Li2V6O13 (C2/m): calculated and measured properties

Volume: calculated: r²SCAN 10.97 Å³/atom; PBE+U 11.7 Å³/atom; r2SCAN+U 11.12 Å³/atom | measured: 11.09 Å³/atom (293 K, diffraction)